formula & symmetry & case & functional & remark & result & experimental value \\
\hline
(010) WNbB surface & Cmcm, #63 & - & r2SCAN & - & electron work function 5.06 eV & - \\
ReMo$_{8}$Sc$_{15}$O$_{48}$ & Fmm2, #42 & - & HSEsol & the magnetic order is undecided & maximum magnetic moment on an individual atom 1.28 μ_B; volume magnetization μ$_{0M}$ 0.06 T; E(lowest non-FM order) − E(FM) 20 meV per magnetic atom & - \\
(130) Pt$_{2}$ScSi surface & Cmcm, #63 & - & r2SCAN & - & surface formation energy 1.59 J m⁻² & - \\
Zn2P2Se6 & C2/m & - & r²SCAN+rVV10 & no self-trapped carrier was found & self-trapping energy E$_{ST}$ of a hole 0.00 eV & - \\
LaSbTe & P4/nmm & (001) surface & r2SCAN & on (001), N next to La, H to Te & energy barrier for NH$_{3}$ dissociation from the molecularly adsorbed state (r²SCAN) 2.43 eV; r2SCAN E$_{act}$ for surface dissociation of NH$_{3}$ (gas-phase initial state) 1.55 eV; adsorption energy ΔE$_{ads}$ of NH$_{3}$ dissociated into neighboring fragments, calculated with r2SCAN 1.44 eV; TS energy for NH$_{3}$ bond scission calculated with the r2SCAN meta-GGA 1.546 eV & - \\
VAs & P6$_{3}$/mmc, #194 & - & r²SCAN+rVV10 & - & crystallographic density D$_{x}$ 6.47 g cm⁻³; cohesive energy 4.67 eV per atom; total density of states (TDOS) at E$_{F}$ 0.31 per eV per atom & VAs (Pnma): density 6.28 g/cm³ \\
Au$_{2}$Pd$_{5}$Ta & I4/mmm, #139 & point defect O$_{i}$ & r2SCAN & - & binding energy (BE) of one additional O atom 0.77 eV; change in cell volume induced by one extra oxygen atom 10.5 Å³; Δμ$_{tot}$ of the cell upon incorporation of a single O atom 0.00 μ_B & - \\
Sc4TaN5 & P63/mmc & - & r2SCAN & - & ΔH$_{f}$ -2.06 eV per atom & - \\
LiNbO3-type ZnGeO$_{3}$ & - & - & r2SCAN & - & single-particle level of the hole polaron measured from the VBM 1.07 eV; self-trapping energy E$_{ST}$ of a hole 0.288 eV & - \\
(114) Ga$_{4}$CoGd$_{2}$Ge$_{2}$ surface & I4/mmm, #139 & - & r2SCAN & - & surface formation energy 1.19 J m⁻² & - \\
2H-InSe & P6$_{3}$/mmc, #194 & - & LDA & - & V/N 28.0 Å^3/atom & - \\
monoclinic HfO2 & P21/c & - & r2SCAN & - & self-trapping energy E$_{ST}$ of a hole 0.399 eV; single-particle level of the hole polaron measured from the VBM 1.31 eV & - \\
Ti4CrBi2 & I4/mcm & no spin & r2SCAN & - & V/N 20.1 Å^3/atom & - \\
Ga$_{8}$ZrC$_{7}$ & R$\bar{3}$m, #166 & - & r2SCAN & - & V/N 12.3 Å^3/atom & - \\
(103) ZnZr$_{2}$ surface & I4/mmm, #139 & slab: large & RPBE & - & RPBE-calculated hydrogen adsorption energy ΔE_H* -1.02 eV & - \\
Al$_{2}$Ca$_{3}$O$_{6}$ & P2$_{1}$, #4 & - & r2SCAN & - & ΔH$_{f}$ -3.21 eV per atom & Al2Ca3O6 (Pa-3): formation enthalpy -857.5 kcal/mol (298 K) \\
(10$\bar{1}$1) ZnGeTeO$_{6}$ surface & P321, #150 & - & r2SCAN & - & surface formation energy 1.04 J m⁻² & - \\
Mg2Ge3O8 & C2/m & - & HSE06 & - & magnetic moment 0.00 μB/atom & - \\
YCrO3 & Pnma & - & r²SCAN+U & - & V/N 10.9 Å^3/atom & - \\
ZrBe2 & P6/mmm & - & r2SCAN & - & magnetic moment 0.00 μB/atom & - \\
Pt$_{5}$Ac$_{3}$ & P$\bar{6}$2m, #189 & - & r2SCAN & - & incompressibility 104 GPa & - \\
CdCu$_{2}$GeSeS$_{3}$ & Cm, #8 & - & HSE06 & - & magnetic moment 0.00 μB/atom & - \\
ε-V$_{4}$Ag$_{2}$O$_{11}$ & - & - & HSE06 & or more & HSE06 conduction-band effective mass in the heavy-mass direction 50 m_0 & - \\
cubic perovskite TiPbO$_{3}$ & - & - & B3LYP & - & V/N 12.4 Å^3/atom & TiPbO3 (P4mm): volume 12.62 Å³/atom (298 K, diffraction) \\
Cu1 Er4 S3 & Pm$\bar{3}$m, cubic & - & r2SCAN & - & incompressibility 94 GPa & - \\
Sc$_{5}$N$_{4}$ & C2/m, #12 & - & r2SCAN & - & area-weighted mean surface energy from the Wulff construction 1.367 J m⁻²; proportion of the equilibrium particle surface occupied by the dominant facet type 67 %; Wulff shape flatness 1.01; elongation ratio of the Wulff shape 1.03; ECS sphericity 0.81; 5 nm particle formation energy -1.792 eV per atom & - \\
ordered AgCd$_{0.75}$Zn$_{0.25}$ & P4/mmm, #123 & - & r2SCAN & - & incompressibility 91 GPa & - \\
Mg3CdGa8Sn4N16 & I-4m2 & - & r²SCANh & - & computed energy gap 1.95 eV & - \\
Pt$_{2}$Fe$_{3}$ & I4/mmm, #139 & - & r2SCAN & - & magnetic moment 2.03 μB/atom & - \\
(10$\bar{1}$0) Co$_{6}$Si$_{2}$B surface & P$\bar{6}$2m, #189 & - & r2SCAN & - & electron work function 4.78 eV & - \\
trirutile-type Li$_{2}$GeF$_{6}$ & - & - & r²SCAN+rVV10 & - & V/N 9.9 Å^3/atom & Li2GeF6 (P321): volume 10.48 Å³/atom (diffraction) \\
BiAlCdTe & R3m, #160 & - & r²SCAN+rVV10 & - & V/N 33.1 Å^3/atom & - \\